Computed values

formula & space group & system & functional & remark & result & measured \\
\hline
SrPbCrNbO6 & F-43m & - & PBE+U & - & net magnetization 0.30 μB/atom & - \\
Fe3Co2Pt & No. 164 & - & EAM (force field) & - & C44 69.06 GPa; ν_H 0.343; v_L (polycrystal) 5.382 km/s; polycrystalline transverse sound velocity 2.633 km/s; Debye temperature from elastic constants 390.4 K & - \\
W2V2S3Se5 & No. 156 & - & PBE+D3(BJ) & - & net magnetization 0.13 μB/atom & - \\
α-GeTe & R3m & - & RPBE & without LO-TO splitting & top zone-centre optical mode 148 1/cm & highest zone-centre phonon = 122 cm⁻¹ (rhombohedral, A1 mode, Raman) \\
SnCdSeTe & No. 8 & in the SnGeSeTe lattice & DFT (PBEsol) & - & average nearest-neighbor distance ⟨d_NN⟩ 2.889 angstrom; average of the 6 shortest interatomic distances from the Cd site 2.928 angstrom & - \\
1T-RhTe2 & No. 164 & - & revPBE & - & atomic volume 26.6 Å^3/atom & RhTe2 (Pa-3): volume = 22.27 Å³/atom (diffraction) \\
In2CdMnCl6 & No. 146 & - & DFT (PBE) & - & net magnetization 0.50 μB/atom & - \\
Bi2O2S & I4/mmm & - & PET-MAD-S 1.6 (machine-learned potential) & - & atomic volume 17.7 Å^3/atom & - \\